DFT results

With PBEsol+D3(BJ), we obtain for Rb2KCu3As2 (space group No. 166) an electron effective mass of 0.46 m_e.
Calculations on NaCu2VS4 (space group No. 111) with HSE06 hybrid DFT yield a calculated band gap of 1.98 eV.
Calculations on ZrSeS4 (space group No. 10) with RS-DDH yield a calculated smallest direct gap of 1.477 eV.
With HSE06 hybrid DFT, we obtain for Ag2MoBr6 (space group No. 148) a largest spin moment on one atom of 1.853 μB.
With mBEEF, we obtain for Ni4Au5 (space group I4/mmm) a calculated band gap of 0.00 eV.
With PET-MAD-S 1.6+D3(BJ) (machine-learned potential), we obtain for MgBi2Te4 (space group R-3m) a bulk modulus of 33 GPa.
Calculations on Ti5Rh4Pt (space group No. 123) with PET-OMat-S (machine-learned potential) (remark: without LO-TO splitting) yield a highest zone-center phonon of 275 cm-1.
Calculations on Cs2Li4Ac2BiSb3 (space group No. 8) with HSE06 hybrid DFT yield a formation energy of -0.91 eV/atom.
With DFT (PBEsol), we obtain for Co2B (space group I4/mcm) (+0.5% uniaxial strain along [110]) a lattice constant a of 4.910 Å, a lattice constant c of 4.176 Å, a density of 8.491 g/cm³, a mean distance to the nearest neighbour of 2.101 Å, a shortest distance from Co to its first shell of neighbours of 2.103 Å and a longest distance from Co to its first shell of neighbours of 2.653 Å. In experiments on unstrained Co2B (I4/mcm), a = 5.016, c = 4.22 Å (diffraction) and the density is 8100 kg/m³.
Calculations on CdSr2O3 (space group No. 15) with r2SCAN meta-GGA (remark: doubtful) yield a hole mass (harmonic mean over directions) of 1.664 m_e.
Calculations on Ca2Pd3Ga (space group No. 166) with HSE06 hybrid DFT yield a lowest optical phonon at the zone centre (negative if imaginary) of 80.74 cm⁻¹.
With HISS, we obtain for C7H4Cl2O (space group P21) (+3% biaxial strain in the (001) plane, other dimensions held) a calculated smallest direct gap of 4.320 eV.
Calculations on Nb3MoAs6 (space group No. 8) with r2SCAN meta-GGA yield a shortest distance from Nb to its first shell of neighbours of 2.562 Å and a longest distance from Nb to its first shell of neighbours of 2.687 Å.
With HSE06 hybrid DFT, we obtain for SrAuAs (space group No. 187) a volume of 25.1 Å³/atom.
Calculations on WCu8 (space group No. 139) with r2SCAN meta-GGA yield a density of 10.55 g/cm³, a mean distance to the nearest neighbour of 2.470 Å, a lattice constant a of 9.052 Å, a lattice constant c of 2.660 Å and a mean distance from the Cu site to its 8 nearest neighbours of 2.508 Å.
With optB88-vdW, we obtain for Sn3Se2Te (space group No. 164) a volume of 30.4 Å³/atom.
With DFT (PBEsol), we obtain for TaMo6Cr (space group Cmmm) a calculated band gap of 0.00 eV.
Calculations on Zr2FeCoNi2GaAl (space group No. 25) with SevenNet-0 (machine-learned potential) (remark: without LO-TO splitting) yield a highest zone-center phonon of 302 cm-1.
With RPA@r²SCAN, we obtain for LiMgPtAs (space group No. 216) a formation energy of -0.61 eV/atom.
Calculations on C6H9N5Pd (space group P-1) with HSE06+D3(BJ) (remark: doubtful) yield a hole mass (harmonic mean over directions) of 4.634 m_e.
Calculations on RbVBr3 (space group P63/mmc) (-0.75% uniaxial strain along [1-100]) with r2SCAN meta-GGA yield a largest spin moment on one atom of 2.659 μB, an energy relative to the unstrained cell of 0.171 meV/atom and a uniaxial stress, positive in tension of -0.203 GPa. In the lab, unstrained RbVBr3 (P63/mmc) shows an ordered moment of 1.53 μB (for V, neutron diffraction).
With SevenNet-l3i5 (machine-learned potential), we obtain for MgLa3Ce3Sn (space group No. 115) (+2% biaxial strain in the (110) plane) a volume of 31.0 Å³/atom.
Calculations on PdPtCu2O4 (space group No. 10) with MACE-MPA-0 (machine-learned potential) yield a volume of 11.5 Å³/atom.
With r2SCAN meta-GGA, we obtain for Mg3Hg5S8 (space group R3m) (at 2 GPa) a calculated smallest direct gap of 0.717 eV.